Within r2SCAN, ordered BaGe1.5Si0.5 in Fmmm, orthorhombic (remark: elastically unstable) is found to have an elastic stiffness C44 of 33.6 GPa, an elastic stiffness C55 of -12.6 GPa and an elastic stiffness C66 of 29.9 GPa. Within r2SCAN, Au2Ag5Pd in Cm, monoclinic is found to have an elastic stiffness C11 of 190 GPa, an elastic stiffness C12 of 85.3 GPa, an elastic stiffness C13 of 87.0 GPa, an elastic stiffness C22 of 182 GPa, an elastic stiffness C23 of 108 GPa and an elastic stiffness C33 of 177 GPa. Within r2SCAN, Ga3Au4Sr2Si in P-4m2, tetragonal is found to have an elastic stiffness C11 of 126 GPa, an elastic stiffness C12 of 38.5 GPa, an elastic stiffness C13 of 69.9 GPa, an elastic stiffness C33 of 119 GPa, an elastic stiffness C44 of 32.0 GPa and an elastic stiffness C66 of 19.7 GPa. arsenopyrite-type iridium dinitride was studied in r2SCAN, where its elastic stiffness C11 equals 798 GPa, its elastic stiffness C12 equals 138 GPa, its elastic stiffness C13 equals 181 GPa, its elastic stiffness C22 equals 868 GPa, its elastic stiffness C23 equals 121 GPa and its elastic stiffness C33 equals 780 GPa. Within r2SCAN+rVV10, C24H26Cd2N4O10 in P-1, triclinic is found to have an elastic stiffness C24 of -1.0 GPa, an elastic stiffness C25 of -7.0 GPa, an elastic stiffness C26 of 5.0 GPa, an elastic stiffness C34 of 0.2 GPa, an elastic stiffness C35 of -1.5 GPa and an elastic stiffness C36 of 1.4 GPa. InPdIrHf in F-43m, cubic was studied in r2SCAN, where its elastic stiffness C11 equals 201 GPa, its elastic stiffness C12 equals 180 GPa and its elastic stiffness C44 equals 83.7 GPa. Nb2Ge in I4/mcm was studied in r2SCAN, where its elastic stiffness C11 equals 300 GPa, its elastic stiffness C12 equals 137 GPa, its elastic stiffness C13 equals 139 GPa, its elastic stiffness C33 equals 269 GPa, its elastic stiffness C44 equals 109 GPa and its elastic stiffness C66 equals 112 GPa. InFe2La in Pmma, orthorhombic was studied in r2SCAN, where its elastic stiffness C11 equals 119 GPa, its elastic stiffness C12 equals 74.6 GPa, its elastic stiffness C13 equals 19.6 GPa, its elastic stiffness C22 equals 121 GPa, its elastic stiffness C23 equals 45.1 GPa and its elastic stiffness C33 equals 110 GPa. C8H6Br4 in P-1, triclinic was studied in r2SCAN+rVV10, where its elastic stiffness C44 equals 1.9 GPa, its elastic stiffness C55 equals 4.7 GPa, its elastic stiffness C66 equals 7.2 GPa, its elastic stiffness C14 equals 0.3 GPa, its elastic stiffness C15 equals 0.2 GPa and its elastic stiffness C16 equals 0.9 GPa. Within r2SCAN+U, ZnV2O9P2 in Pnma, orthorhombic is found to have an elastic stiffness C11 of 235 GPa, an elastic stiffness C12 of 77.8 GPa, an elastic stiffness C13 of 66.1 GPa, an elastic stiffness C22 of 292 GPa, an elastic stiffness C23 of 39.9 GPa and an elastic stiffness C33 of 60.1 GPa. GaZnBa in Imm2, orthorhombic was studied in r2SCAN, where its elastic stiffness C44 equals 14.9 GPa, its elastic stiffness C55 equals 25.8 GPa and its elastic stiffness C66 equals 12.9 GPa. Within r2SCAN, InRu4Hf3 in R-3m, rhombohedral is found to have an elastic stiffness C11 of 331 GPa, an elastic stiffness C12 of 136 GPa, an elastic stiffness C13 of 147 GPa, an elastic stiffness C33 of 323 GPa, an elastic stiffness C44 of 104 GPa and an elastic stiffness C14 of 10.1 GPa. ZrMnSi2 in Immm was studied in r2SCAN, where its elastic stiffness C11 equals 294 GPa, its elastic stiffness C12 equals 76.4 GPa, its elastic stiffness C13 equals 20.7 GPa, its elastic stiffness C22 equals 324 GPa, its elastic stiffness C23 equals 82.9 GPa and its elastic stiffness C33 equals 250 GPa. Within r2SCAN, Pd2CoFe in P4/mmm, tetragonal is found to have an elastic stiffness C11 of 214 GPa, an elastic stiffness C12 of 175 GPa, an elastic stiffness C13 of 143 GPa, an elastic stiffness C33 of 278 GPa, an elastic stiffness C44 of 103 GPa and an elastic stiffness C66 of 138 GPa. C6H3Li2N3O7 in P2_1, monoclinic was studied in r2SCAN+rVV10, where its elastic stiffness C11 equals 35.2 GPa, its elastic stiffness C12 equals 11.6 GPa, its elastic stiffness C13 equals 23.2 GPa, its elastic stiffness C22 equals 31.7 GPa, its elastic stiffness C23 equals 9.5 GPa and its elastic stiffness C33 equals 29.6 GPa. In3Rh2La3 in C2/m, monoclinic was studied in r2SCAN, where its elastic stiffness C11 equals 98.7 GPa, its elastic stiffness C12 equals 50.6 GPa, its elastic stiffness C13 equals 30.2 GPa, its elastic stiffness C22 equals 115 GPa, its elastic stiffness C23 equals 38.5 GPa and its elastic stiffness C33 equals 139 GPa. Within r2SCAN, Dy5S7 in C2/m is found to have an elastic stiffness C46 of -1.4 GPa. FeMnBaF7 in C2/c, monoclinic was studied in r2SCAN+U, where its elastic stiffness C11 equals 90.5 GPa, its elastic stiffness C12 equals 57.0 GPa, its elastic stiffness C13 equals 41.7 GPa, its elastic stiffness C22 equals 115 GPa, its elastic stiffness C23 equals 46.6 GPa and its elastic stiffness C33 equals 124 GPa. Within r2SCAN, ZnSc2Se in Cmcm, orthorhombic is found to have an elastic stiffness C11 of 119 GPa, an elastic stiffness C12 of 40.0 GPa, an elastic stiffness C13 of 80.8 GPa, an elastic stiffness C22 of 178 GPa, an elastic stiffness C23 of 44.5 GPa and an elastic stiffness C33 of 128 GPa. Within r2SCAN, RhFeLa2Ge4 in Amm2, orthorhombic is found to have an elastic stiffness C44 of 60.0 GPa, an elastic stiffness C55 of 51.7 GPa and an elastic stiffness C66 of 35.5 GPa. Within r2SCAN, HgAg4Ge2S7 in Cc, monoclinic is found to have an elastic stiffness C11 of 79.7 GPa, an elastic stiffness C12 of 40.0 GPa, an elastic stiffness C13 of 48.1 GPa, an elastic stiffness C22 of 61.7 GPa, an elastic stiffness C23 of 39.7 GPa and an elastic stiffness C33 of 76.1 GPa. Within r2SCAN, Cu3RhLa2 in Pmm2, orthorhombic is found to have an elastic stiffness C44 of 5.0 GPa, an elastic stiffness C55 of 17.3 GPa and an elastic stiffness C66 of 20.3 GPa. Ca2GeO4 in P21/c was studied in r2SCAN, where its elastic stiffness C44 equals 44.4 GPa, its elastic stiffness C55 equals 30.8 GPa, its elastic stiffness C66 equals 44.2 GPa, its elastic stiffness C15 equals 7.2 GPa, its elastic stiffness C25 equals -1.6 GPa and its elastic stiffness C35 equals 20.5 GPa. Within r2SCAN, InCa8 in I4/mmm, tetragonal is found to have an elastic stiffness C11 of 43.1 GPa, an elastic stiffness C12 of 4.3 GPa, an elastic stiffness C13 of 15.4 GPa, an elastic stiffness C33 of 29.9 GPa, an elastic stiffness C44 of 21.6 GPa and an elastic stiffness C66 of 4.9 GPa. Within r2SCAN, Zn2PdBa in Cmcm, orthorhombic is found to have an elastic stiffness C44 of 18.7 GPa, an elastic stiffness C55 of 32.5 GPa and an elastic stiffness C66 of 16.6 GPa. Within r2SCAN+U, MnSe2O5 in Pbcn, orthorhombic is found to have an elastic stiffness C44 of 24.5 GPa, an elastic stiffness C55 of 43.1 GPa and an elastic stiffness C66 of 28.8 GPa. Within r2SCAN, AgIrMg2 in P4/mmm, tetragonal is found to have an elastic stiffness C11 of 160 GPa, an elastic stiffness C12 of 78.6 GPa, an elastic stiffness C13 of 83.1 GPa, an elastic stiffness C33 of 97.6 GPa, an elastic stiffness C44 of 67.5 GPa and an elastic stiffness C66 of 77.4 GPa. BaAgSbSe3 in P21/m was studied in r2SCAN+rVV10, where its elastic stiffness C46 equals -2.7 GPa. Within r2SCAN+rVV10, C14H18O2 in P-1, triclinic is found to have an elastic stiffness C24 of -0.2 GPa, an elastic stiffness C25 of -0.2 GPa, an elastic stiffness C26 of 0.6 GPa, an elastic stiffness C34 of -1.5 GPa, an elastic stiffness C35 of 0.5 GPa and an elastic stiffness C36 of -1.3 GPa. Measurements on MoS2 (P63/mmc) find a C11 of 238 GPa (from neutron phonon dispersion), a C13 of 23 GPa, a C33 of 52 GPa and a C44 of 18.1 GPa (extrapolated to the bulk, at room temperature, by Raman spectroscopy of interlayer modes, on thin flakes of 2 to 13 layers). Within r2SCAN+rVV10, molybdenite (moly disulfide) in P6_3/mmc, hexagonal is found to have an elastic stiffness C11 of 232 GPa, an elastic stiffness C12 of 61.0 GPa, an elastic stiffness C13 of 10.4 GPa, an elastic stiffness C33 of 48.7 GPa and an elastic stiffness C44 of 15.4 GPa. TaNi4 in I4/m was studied in r2SCAN, where its elastic stiffness C16 equals -36.8 GPa. AgMgSc3 in Cmcm, orthorhombic was studied in r2SCAN, where its elastic stiffness C11 equals 98.6 GPa, its elastic stiffness C12 equals 53.8 GPa, its elastic stiffness C13 equals 37.5 GPa, its elastic stiffness C22 equals 76.7 GPa, its elastic stiffness C23 equals 56.6 GPa and its elastic stiffness C33 equals 98.4 GPa.